{"formula": "KNaZn2Bi2", "sg": "No. 99", "xc": "HSE", "average volume per atom [Å^3/atom]": 29.5}
{"formula": "InGa2PBi2", "sg": "No. 156", "xc": "DFT-LDA", "average volume per atom [Å^3/atom]": 28.6}
{"formula": "CoGa2", "sg": "P4/mmm", "case": "-2% biaxial strain in the (110) plane", "xc": "GGA-PBEsol", "average volume per atom [Å^3/atom]": 14.2}
{"formula": "YPdAs", "sg": "No. 186", "xc": "DFT-LDA", "average volume per atom [Å^3/atom]": 18.8}
{"formula": "CaCu4As2", "sg": "No. 166", "xc": "SOGGA", "average volume per atom [Å^3/atom]": 15.3}
{"formula": "CuNb2O6", "sg": "P-1", "xc": "optPBE-vdW", "remark": "not the ground state", "average volume per atom [Å^3/atom]": 12.8, "observed": "CuNb2O6 (Pbcn): volume = 11.26 Å³/atom (diffraction)"}
{"formula": "Ca2MgN2", "sg": "No. 12", "case": "under biaxial strain of +1% in the (001) plane", "xc": "DFT-LDA", "average volume per atom [Å^3/atom]": 16.9}
{"formula": "MgCdPd3Si", "sg": "No. 160", "case": "uniaxially strained by +1.6% along [1-100]", "xc": "r²SCAN", "average volume per atom [Å^3/atom]": 16.3}
{"formula": "MoRu3Al2", "sg": "No. 65", "xc": "r2SCAN+SOC", "average volume per atom [Å^3/atom]": 13.8}
{"formula": "BaGaAlSe4", "sg": "P4/nbm", "case": "+1.5% biaxial strain in the (001) plane", "xc": "rev-vdW-DF2", "average volume per atom [Å^3/atom]": 30.3}
{"formula": "ordered Si0.5Ge0.5", "sg": "No. 194", "xc": "vdW-DF-cx", "average volume per atom [Å^3/atom]": 18.3}
{"formula": "α-SnS", "sg": "Pnma", "case": "-0.75% uniaxial strain along [010]", "xc": "PET-MAD-S 1.6 (machine-learned potential)", "average volume per atom [Å^3/atom]": 25.3, "observed": "unstrained SnS (Pnma): volume = 24.19 Å³/atom (diffraction)"}
{"formula": "Rb2Na2MgZn3As4", "sg": "Fmm2", "case": "at 3 GPa", "xc": "PET-OMat-S+D3(BJ) (machine-learned potential)", "average volume per atom [Å^3/atom]": 22.1}
{"formula": "Ba2TlTaO6", "sg": "No. 225", "xc": "PBE0", "average volume per atom [Å^3/atom]": 14.9}
{"formula": "Ba2Rh2Al", "sg": "No. 166", "xc": "GGA-PBEsol", "average volume per atom [Å^3/atom]": 31.2}
{"formula": "B3As2Sb", "sg": "No. 44", "case": "uniaxially strained by +3% along [010]", "xc": "r²SCAN", "average volume per atom [Å^3/atom]": 15.4}